compound; space group; system; experimental value; functional; remark; result
Mg3Mn3Se4Te2; P3m1; +3% biaxial strain in the (0001) plane; -; B1WC; not the ground state; largest on-site spin moment 4.515 μB
CaCoOS; Cmc21; +4.5% shear strain between [010] and [100]; unstrained CaCoOS (P63mc): ordered moment = 2.72 μB (for Co, 8 K, neutron powder diffraction); SCAN+rVV10; -; largest on-site spin moment 2.389 μB
FeF4; Cmmm; -; -; rVV10; "not the ground state; doubtful: the result may have an error that comes from the set-up or the analysis"; largest on-site spin moment 3.011 μB
GdOF; R-3m; -; -; r²SCAN0; -; largest on-site spin moment 6.902 μB
orthorhombic GdScO3; -; -3% uniaxial strain along [001], other dimensions held; -; DFT-PBEsol; -; "largest on-site spin moment 6.840 μB; uniaxial normal stress (compression negative) -8.894 GPa"
NiSnF6; R-3; -3% uniaxial strain along [0001], other dimensions held; -; DD-r²SCANH; -; largest on-site spin moment 1.857 μB
Cu2MnSiSe4; I-42m; -; -; DFT-PBEsol; -; largest on-site spin moment 4.166 μB
Ba2V3O9; P21; +0.5% biaxial strain in the (001) plane; -; DFT-PBEsol; -; "largest on-site spin moment 0.713 μB; E(ε) − E(0) 0.274 meV atom⁻¹; mean in-plane normal stress in the tension-positive convention 0.582 GPa"
Cu2CoCrO4; C2/m; +1.2% biaxial strain in the (001) plane; -; DFT-HSE06; -; largest on-site spin moment 2.839 μB
Li3CoO4; Cmmm; on the lattice of Li3IrO4; -; DFT-r2SCAN; -; largest on-site spin moment 1.373 μB
MgV2O5; Cmcm; -; -; DFT-HSE06; -; largest on-site spin moment 0.786 μB
beta-Co2As2O7; C2/m; at 5 GPa; -; DFT-PBEsol; -; largest on-site spin moment 2.513 μB
NaFeO3; R-3c; on the lattice of NaRuO3; -; DFT (LDA); -; largest on-site spin moment 2.109 μB
Fe3S4; Fd-3m; -; -; HSE12; doubtful; largest on-site spin moment 3.410 μB
CsNdO2; R-3m; at 2 GPa; -; PBE0-1/3; -; largest on-site spin moment 2.853 μB
MnBeZn2O4; I-42m; -1.6% uniaxial strain along [110]; -; DFT-HSE06; -; "largest on-site spin moment 4.245 μB; E(ε) − E(0) 1.299 meV atom⁻¹; uniaxial normal stress (compression negative) -2.434 GPa"
ZrMn2O6; P-31m; at 10 GPa; -; AM05+U+SOC; not the ground state; "largest on-site spin moment 3.005 μB; maximum magnitude of the site-projected orbital moment 0.020 μB"
VZrTaO6; P42nm; -; -; DFT-HSE06; -; largest on-site spin moment 1.666 μB
VTl2F4; I4/mmm; +2.4% biaxial strain in the (001) plane, other dimensions held; -; DFT-r2SCAN; -; "largest on-site spin moment 2.387 μB; E(ε) − E(0) 7.648 meV atom⁻¹; mean in-plane normal stress in the tension-positive convention 2.872 GPa"
Ca2VO3; Immm; +1.6% uniaxial strain along [010], other dimensions held; -; r²SCAN+D3(BJ); -; "largest on-site spin moment 2.329 μB; E(ε) − E(0) 2.752 meV atom⁻¹; uniaxial normal stress (compression negative) 4.411 GPa"
Cu2CrInO4; C2/m; -; -; PBEsol+U; not the ground state; largest on-site spin moment 2.782 μB
SrIr2O6; P-31m; -; -; M06-SX; -; largest on-site spin moment 0.001 μB
VS2; R3m; -2.4% uniaxial strain along [1-100]; -; HSE06+D3(BJ); -; "largest on-site spin moment 1.005 μB; E(ε) − E(0) 5.546 meV atom⁻¹; uniaxial normal stress (compression negative) -4.569 GPa"
V3S5Se; P3m1; on the lattice of Mo3S5Se; -; HSE06+D3(BJ); -; largest on-site spin moment 1.040 μB
Ba3NiO4; R-3c; -; -; r²SCAN+rVV10; -; largest on-site spin moment 1.374 μB
CdMnCr4Se8; F-43m; on the lattice of MgMnCr4Se8; -; DFT-HSE06; -; largest on-site spin moment 4.511 μB
orthorhombic CuGeO3; Pmma; -0.5% biaxial strain in the (001) plane; -; HSE03; not the ground state; largest on-site spin moment 0.772 μB
HfMn2O6; P-31m; -; -; mTASK; not the ground state; largest on-site spin moment 3.117 μB
MgNiO2; I41/amd; +2% biaxial strain in the (001) plane, other dimensions held; -; DFT-r2SCAN; not the ground state; "largest on-site spin moment 1.691 μB; E(ε) − E(0) 9.739 meV atom⁻¹; mean in-plane normal stress in the tension-positive convention 8.013 GPa"
FeVF6; Fm-3m; on the lattice of FeNbF6; -; LDA+U; -; largest on-site spin moment 4.360 μB
MgMn3SeSTe2; Pm; -; -; AM05+U+SOC; not the ground state; "largest on-site spin moment 4.591 μB; maximum magnitude of the site-projected orbital moment 0.008 μB"
Ba2LaRuO6; R-3; -; Ba2LaRuO6 (P-1): ordered moment = 1.96 μB (powder, for Ru, neutron diffraction); PBEsol+SOC; not the ground state; "largest on-site spin moment 1.925 μB; maximum magnitude of the site-projected orbital moment 0.032 μB"